When an ultrathin sheet of ordered W0.5Mo0.5S2 (under an in-plane biaxial strain of -1%) is calculated with GFN1-xTB (tight binding), the lowest zone-centre optic mode frequency (negative when imaginary) is 119.2 cm-1. When CaFCl (F-43m) is calculated with PET-OMat-S (machine-learned potential), the average volume per atom is 20.2 Å^3/atom. In the lab, CaFCl (P4/nmm) shows a volume of 17.23 Å³/atom (diffraction). When NaLaVO4 (I4mm, No. 107) (nonmagnetic calculation) is calculated with DFT-PBE, the unit cell dimension a is 3.804 angstrom, the c is 12.25 angstrom, the D_calc is 5.188 g/cm³ and the average nearest-neighbour interatomic distance is 2.046 angstrom. When a sheet of InBr is calculated with HSE06@PBE, the electron affinity (EA) is 2.46 eV. We ran DFT-PBE on wurtzite CdS (P6_3mc, No. 186) (4 GPa) and found that its (V − V_0)/V_0 is -6.248 %. When Tl2InSbS4 (P-42m, No. 111) is calculated with DFT-r2SCAN, the hole effective mass (harmonic mean over directions) is 0.652 m₀. We ran MACE-MPA-0 (machine-learned potential) on In3AlO6 (Cm) (remark: without LO-TO splitting) and found that its ω_max(Γ) is 671 cm-1. When B7N6P (I-4m2, No. 119) (biaxial ε_∥ = +0.75%, (001) plane) is calculated with DFT-PBEsol, the (001) out-of-plane strain is -0.516 %.